Computed values

Mg2CdZnO4 (space group No. 115) / r²SCAN (remark: without LO-TO splitting) / highest optical phonon frequency at Γ: 629 cm⁻¹
HfSnSe4 (space group No. 10) / rVV10 (remark: without LO-TO splitting) / highest optical phonon frequency at Γ: 211 cm⁻¹
Al6PAs5 (space group P-4m2), at 2 GPa / r²SCAN (remark: without LO-TO splitting) / highest optical phonon frequency at Γ: 452 cm⁻¹
Rb2AuCl (space group No. 123) / PET-OMat-S (machine-learned potential) (remark: without LO-TO splitting) / highest optical phonon frequency at Γ: 103 cm⁻¹
CaRhSi (space group P4/nmm) / HSE (remark: without LO-TO splitting) / highest optical phonon frequency at Γ: 356 cm⁻¹
ZrVSb (space group No. 139) / SevenNet-l3i5 (machine-learned potential) (remark: without LO-TO splitting) / highest optical phonon frequency at Γ: 275 cm⁻¹
ordered Cd0.6Hg0.4S (space group No. 160), -3% uniaxial strain along [0001] / Stillinger-Weber (force field) (remark: without LO-TO splitting) / highest optical phonon frequency at Γ: 382 cm⁻¹
lithium phosphate (Li3PO4) (space group No. 121) / r²SCAN (remark: without LO-TO splitting) / highest optical phonon frequency at Γ: 1010 cm⁻¹; vs experimental value: Li3PO4 (Pnma): highest zone-centre phonon = 1153 cm⁻¹ (powder, infrared absorption)